First-principles data

PET-OMAD-S (machine-learned potential) run on GaAlNP [R3m] (remark: without LO-TO splitting) finished: highest-frequency Γ mode without LO–TO splitting = 536 1/cm
PBE+D3(BJ) run on 1T-titanium diselenide, (0001) in-plane biaxial strain of +1% finished: strain component in the direction normal to (0001) = -0.504 %
PBEsol run on zinc-blende ZnO (remark: doubtful) finished: average electronic part of the relative permittivity = 6.200 [lab value: ZnO (P63mc): electronic permittivity 3.7]
rev-vdW-DF2 run on MoPF [P-6m2] finished: density of electronic states g(E) within roughly 0.2 eV on either side of the Fermi level = 0.878 states/eV per atom, spin polarisation in the vicinity of the Fermi level = 35.46 %
MACE-MPA-0 (machine-learned potential) run on BiFeZr2Te2 [P-4m2], (001) in-plane biaxial strain of -1.5% finished: strain energy = 4.522 meV atom⁻¹, ⟨σ∥⟩ (tension positive) = -2.170 GPa
PBE run on InNO4 [P3221], ε_[11-20] = -3%, uniaxial (remark: doubtful) finished: mh* (harmonic average over directions) = 6.914 m0
PBE0@PBE run on Zn3Cd4BeTe8 [Pm], (100) in-plane biaxial strain of -2% finished: calculated energy gap = 2.69 eV
revPBE run on K2PbCuCl6 [Fm-3m] finished: heat of formation = -1.34 eV atom⁻¹
GLLB-SC run on BaSi6N8 [Imm2], +1% biaxial strain in the (100) plane finished: mh* (harmonic average over directions) = 2.074 m0
r2SCAN run on NbTa2C3 [P-6m2], ε_[0001] = -2%, uniaxial finished: calculated energy gap = 0.00 eV
PET-OMat-S (machine-learned potential) run on MoZrN2 [P-3m1] finished: bulk modulus = 259 GPa
SCAN run on AgNaO2 [C2/m] finished: calculated energy gap = 1.03 eV
r2SCAN run on NbTiO4 [Pmma], ε_[010] = -0.75%, uniaxial finished: lattice constant a = 3.889 Å, b-axis lattice constant = 6.102 Å, c = 9.168 Å, density ρ = 3.126 g/cm^3, average nearest-neighbor distance ⟨dNN⟩ = 1.893 Å, shortest Nb–X distance (X in the first shell) = 1.846 Å
MACE-MPA-0 (machine-learned potential) run on Ni6RuIrSi8 [Pm] finished: Voigt–Reuss–Hill shear modulus = 73.80 GPa, Young's modulus (Voigt–Reuss–Hill average) = 193.1 GPa, ν_VRH = 0.308, longitudinal wave speed cL in a polycrystal = 6.107 km/s, speed of sound (shear waves, polycrystal) = 3.217 km/s, Debye characteristic temperature from elastic data = 459.5 K
PBEsol run on MgGa2S4 [Cccm] finished: mh* (harmonic average over directions) = 0.602 m0
PW91 run on AlGa7P8 [P3m1] (remark: doubtful: it includes the strain energy of another functional's geometry) finished: heat of formation = -0.43 eV atom⁻¹
PET-OMAD-S (machine-learned potential) run on WGeO4 [Pnna], +1% biaxial strain in the (010) plane finished: strain energy = 1.526 meV atom⁻¹, ⟨σ∥⟩ (tension positive) = 1.791 GPa
rev-vdW-DF2 run on Hg5SeTe4 [I4/mmm] finished: C33 = 77.49 GPa, C44 = 13.36 GPa, ν_VRH = 0.329, longitudinal wave speed cL in a polycrystal = 2.829 km/s, speed of sound (shear waves, polycrystal) = 1.427 km/s, Debye characteristic temperature from elastic data = 156.4 K
PBEsol run on AlGaSb2 [Pm], ε_[010] = +1.6%, uniaxial finished: lattice constant a = 7.467 Å, b-axis lattice constant = 4.426 Å, c = 10.59 Å, density ρ = 4.843 g/cm^3, average nearest-neighbor distance ⟨dNN⟩ = 2.654 Å, shortest Ga–X distance (X in the first shell) = 2.644 Å
PBEsol run on ScC2 [P6/mmm] finished: heat of formation = 0.29 eV atom⁻¹
PBEsol run on PdGd [Cmcm], ε_[010] = -0.5%, uniaxial finished: lattice constant a = 3.738 Å, b-axis lattice constant = 10.46 Å, c = 4.509 Å, density ρ = 9.930 g/cm^3, average nearest-neighbor distance ⟨dNN⟩ = 2.887 Å, shortest Gd–X distance (X in the first shell) = 2.898 Å [lab value: PdGd (Cmcm): a = 3.736, b = 10.55, c = 4.548 Å (diffraction, on the paper's own axes)]
PBEsol run on Ba2TeO5 [C2/c] finished: ⟨dNN⟩ (Ba site, 7-fold coordination) = 2.730 Å
PBE run on Sn2STe [P4/mmm] (remark: doubtful: it includes the strain energy of another functional's geometry) finished: heat of formation = -0.26 eV atom⁻¹
rigid-ion Morse (force field) run on Al3ScO6 [P-3m1], -3% equibiaxial strain in (0001), other strain components zero finished: strain energy = 33.16 meV atom⁻¹, ⟨σ∥⟩ (tension positive) = -20.01 GPa